DFT results

compound & space group & system & expt. & method & volume [Å³ per atom] \\
\hline
hydrogen sulfide & No. 102 & - & H2S (P42): volume 15.50 Å³/atom (diffraction) & DFT-LDA & 12 \\
TaNb3P4 & C2 & +2.25% uniaxial strain along [100] & - & GGA-PBEsol & 16 \\
Ti3La2Li2O10 & No. 139 & (110) plane strained biaxially by -2% & - & GGA-PBEsol & 11 \\
Li2TlAl & Fm-3m & - & - & PET-MAD-S 1.6 (machine-learned potential) & 18 \\
lithium niobite (LiNbO2) & - & - & volume 9.66 Å³/atom (diffraction) & r2SCAN meta-GGA & 10 \\
ScLuY2O6 & No. 156 & (0001) plane strained biaxially by +1.5% & - & GGA-PBE & 13 \\
SnAuAg & No. 139 & - & - & MACE-MPA-0 (machine-learned potential) & 21 \\
ZnTh2N3 & No. 71 & - & - & r2SCAN meta-GGA & 15 \\
YPb2TaO6 & P4/mmm & at 12 GPa & - & DFT-LDA & 13 \\
MgSn3Cd2O6 & P4mm & at 1.5 GPa & - & SevenNet-l3i5+D3(BJ) (machine-learned potential) & 15 \\
WS3 & P4/nmm & - & - & PBE+D3(BJ) & 28 \\
Sb2WO6 & No. 41 & - & Sb2WO6 (P-1): volume 14.04 Å³/atom (295 K, diffraction) & GGA-PBEsol & 14 \\